| Compound | Symmetry | System | Theory | Result | experiment |
|---|---|---|---|---|---|
| WTcCl7 | C2/m | - | r²SCAN+U | average volume per atom 26.2 A^3/atom | - |
| Tb2FeSi2 | C2/m | - | r²SCAN | average volume per atom 19.6 A^3/atom | volume 19.24 Å³/atom (diffraction) |
| TbNi2Sb2 | P4/nmm | - | r²SCAN | crystallographic density D_x 9.00 g/cm3; energy relative to competing phases 93 meV per atom; density of states at the Fermi level 0.39 per eV per atom | - |
| Ni5Be5P | R3m | - | r²SCAN | crystallographic density D_x 6.13 g/cm3; cohesive energy E_c 4.50 eV per atom; density of states at the Fermi level 0.458 per eV per atom | - |
| LiTaOCl4 | C2/m | - | r²SCAN+rVV10 | magnetic moment per atom 0.00 μ_B/atom | - |
| Cr3Rh3SiP2 | P-62m | - | PBE | maximum local magnetic moment 2.69 μB; magnetisation μ_0M 0.00 T; absolute value of the spin polarization at E_F 0.0 %; energy of the lowest non-ferromagnetic order relative to the ferromagnetic state -155 meV per magnetic atom | - |
| K3Cr2VO6 | C2/m | - | r²SCAN | ΔH_f -2.18 eV per atom | - |
| HBO2 | Cc | - | r²SCAN | theoretical band gap 7.58 eV | - |
| NaBF4 | P3121 | - | r²SCAN | ΔH_f -3.16 eV per atom | NaBF4 (Cmcm): formation enthalpy -1844.7 kJ/mol (298 K) |
| Mg2ScRuO6 | P1 | - | r²SCAN | crystallographic density D_x 4.49 g/cm3; energy relative to competing phases 22 meV per atom; cohesive energy E_c 5.60 eV per atom | - |
| HfAu | P4/nmm | - | r²SCAN | average volume per atom 19.3 A^3/atom | - |
| Li2GeS3 | Cmc21 | - | r²SCAN+rVV10 | ΔH_f -1.03 eV per atom | - |
| BaNiSi2O6 | C2/c | - | r²SCAN+U | average volume per atom 12.2 A^3/atom | - |
| Ca2CuZn2Sb3 | P63/mmc | - | HSE06 | magnetic moment per atom 0.00 μ_B/atom | - |
| IrBC3N3 | C2/m | no spin | r²SCAN | crystallographic density D_x 4.35 g/cm3; cohesive energy E_c 6.20 eV per atom | - |
| Y3Fe2Si3 | Cmcm | double counting: fixed, kelvin: 600 | PBEsol+DMFT at 600 K with a fixed double counting, paramagnetic | DMFT-calculated electronic gap of the paramagnet 0.0 eV; mass enhancement m*/m from DFT+DMFT 1.6; γ_DMFT per f.u. 16.3 mJ/(mol K²); largest PM-state long-lived site magnetic moment along one axis calculated with DMFT 0.7 μB; largest equal-time local moment along one axis in DMFT 1.96 μB | - |